crystal & symmetry & system & experimental value & method & remark & result \\
\hline
tetragonal Sr$_{2}$In & I4/mmm & neutral In vacancy (VIn), 27-atom cell & - & r2SCAN & - & density of states N(E) averaged over approximately E$_{F}$ ± 0.4 eV 0.769 states/eV per atom \\
Mg3S2Se & Cm & - & - & r2SCAN & - & conduction-band effective mass 0.26 m_0 \\
hexagonal BaRh$_{3}$Ge$_{2}$ & P6/mmm & Y on the Ba site (YBa), 1 in 6 & - & PET-OMAD-S (machine-learned potential) & - & energy of substitution -0.9 eV \\
cubic SrCa$_{3}$Pt & Pm$\bar{3}$m & neutral Sr vacancy (VSr), 40-atom cell & - & r2SCAN & - & average nearest-neighbor outward relaxation at the defect site -0.051 Å; largest displacement of a host atom 0.051 Å \\
(001)-oriented cubic lead polonide surface & Fm$\bar{3}$m & 16.4 Å film & - & HSE12s & - & calculated lowest direct bandgap 0.706 eV \\
tetragonal TaIrRhZn & I$\bar{4}$m2 & neutral antisite Ta on the Zn sublattice (TaZn), 32-atom cell & - & HSE06 & - & density of states N(E) averaged over approximately E$_{F}$ ± 0.4 eV 0.310 states/eV per atom \\
trigonal K$_{3}$Ta$_{2}$FeO$_{9}$ & P$\bar{3}$m1 & neutral K vacancy (VK) (site 1 of 2), 30-atom cell & - & r²SCAN+rVV10 & - & net spin magnetization integrated over the cell 7 μ_B; largest atomic spin magnetic moment 2.290 μ_B \\
CuZnBi & F-43m & - & - & PET-OMat-S (machine-learned potential) & - & enthalpy of formation 0.1 eV/atom \\
rhombohedral VFe$_{4}$AlSi$_{2}$ & R$\bar{3}$m & - & - & PBEsol & doubtful: the gap is so narrow that the bands may be inverted & m$_{h}$* (harmonic average over directions) 0.322 m_0 \\
trigonal Pt$_{2}$Bi$_{3}$Te & P$\bar{3}$ & Se on the Te site (SeTe), 1 in 6 & - & optB88-vdW & doubtful: it includes the strain energy of another functional's geometry & energy of substitution 0.0 eV \\
Y2Cu2Te & P-6m2 & Co substituting for Cu (site 2 of 2), 1 in 12 & - & HSE06 & - & energy of substitution 0.8 eV \\
(100)-oriented tetragonal lanthanum orthovanadate surface & P4/nbm & 11.5 Å film & - & HISS & - & EA 3.5 eV \\
monoclinic Pb$_{6}$S$_{2}$TeSe$_{3}$ & Cm & - & - & MACE-MPA-0 (machine-learned potential) & - & speed of sound (shear waves, polycrystal) 1.655 km/s; Debye temperature derived from elastic moduli 176.6 K \\
rutile stannic oxide & P4$_{2}$/mnm & - & band gap = 3.54 eV & LDA & - & calculated max. energy gap near E$_{F}$ 1.073 eV; calculated gap between the highest occupied and lowest unoccupied levels 1.073 eV \\
Ba3In3Ga2 & P63/mmc & neutral In-on-Ga antisite, 32-atom cell & - & PBEsol & - & density of states N(E) averaged over approximately E$_{F}$ ± 0.4 eV 0.536 states/eV per atom \\
(11$\bar{2}$0)-oriented trigonal RbGaSbH surface & P3m1 & 8.7 Å film & - & r2SCAN & - & ionization potential (IP) 4.3 eV \\
tetragonal HfFePdAl & I$\bar{4}$m2 & neutral antisite Al on the Pd sublattice (AlPd), 32-atom cell, from the pure elements & - & PET-OMat-S (machine-learned potential) & - & formation enthalpy 1.2 eV \\
(110)-oriented tetragonal V$_{2}$WRh surface & P4/mmm & 8.6 Å film & - & r²SCAN+SOC & - & density of states N(E) averaged over approximately E$_{F}$ ± 0.2 eV 0.931 states/eV per atom \\
tetragonal Zr$_{2}$PdNiCu$_{2}$Ga$_{2}$ & P$\bar{4}$m2 & Zn on the Ga site (ZnGa), 1 in 8 & - & PBEsol & - & energy of substitution 0.6 eV \\
Pd2B & Pnnm & - & a = 4.692, b = 5.127, c = 3.11 Å (diffraction, on the paper's own axes) & r2SCAN & - & cell length a 4.715 Å; b-axis length 5.123 Å; c-axis lattice parameter 3.152 Å \\
(11$\bar{2}$0)-oriented rhombohedral ordered Ga$_{0.5}$Al$_{0.5}$Bi surface & R3m & 9.0 Å film & - & r2SCAN & - & mean NN distance 2.741 Å; geometric slab thickness excluding atomic radii 7.400 Å; minimum interatomic distance 2.725 Å \\
(100)-oriented monoclinic BaNi$_{3}$P$_{2}$ surface & C2/m & 19.8 Å film & - & HSE06 & - & work function φ 3.3 eV \\
(10$\bar{1}$0)-oriented hexagonal VIrGa surface & P$\bar{6}$2m & 6.2 Å film & - & HSE06 & doubtful: the cells may be in different spin or electronic states, so their differences needn't come from the stated change & density of states N(E) averaged over approximately E$_{F}$ ± 0.2 eV 0.347 states/eV per atom \\
CuBiS2 & Fdd2 & (100) surface, 3.8 Å film & - & PBEsol & - & mean NN distance 2.292 Å; geometric slab thickness excluding atomic radii 1.822 Å; minimum interatomic distance 2.200 Å \\
In4PAs2Sb & I-42m & Sn substituting for In, 1 in 16 & - & r2SCAN & - & energy of substitution 1.1 eV \\
cubic InGa$_{6}$AlN$_{8}$ & F$\bar{4}$3m & neutral Ga vacancy (VGa), 32-atom cell, from the pure elements & - & r2SCAN & doubtful & formation enthalpy 7.1 eV \\
monoclinic CoAgCu & C2/m & - & - & EAM (force field) & - & shear modulus (VRH average) 33.86 GPa; polycrystalline Young's modulus (Hill) 93.32 GPa; Poisson's ratio (Voigt–Reuss–Hill average) 0.378; polycrystalline longitudinal sound velocity 4.309 km/s; speed of sound (shear waves, polycrystal) 1.908 km/s; Debye temperature derived from elastic moduli 267.9 K \\
TiPt2Se3Te3 & P3m1 & neutral Pt vacancy (next to 3 Se and 3 Te), 36-atom cell & - & HSE06+D3(BJ) & doubtful & largest atomic spin magnetic moment 0.861 μ_B \\
ZrTe & P-6m2 & Na substituting for Zr, 1 in 18 & - & PBEsol & - & density of states N(E) averaged over approximately E$_{F}$ ± 0.4 eV 0.428 states/eV per atom \\
rhombohedral Ga$_{6}$AlP$_{6}$As & R3m & neutral antisite P on the Ga sublattice (PGa) (site 5 of 6), 42-atom cell & - & vdW-DF2 & - & calculated gap between the highest occupied and lowest unoccupied levels 0.269 eV \\
monoclinic Ti$_{12}$Al$_{4}$C$_{7}$P & Pm & close pair & - & PBEsol & - & density of states N(E) averaged over approximately E$_{F}$ ± 0.4 eV 0.364 states/eV per atom; defect–defect interaction energy (negative if attractive) -0.295 eV \\
orthorhombic BeZnTe$_{2}$ & Pmc2$_{1}$ & - & - & r2SCAN & - & conduction-band effective mass 0.32 m_0 \\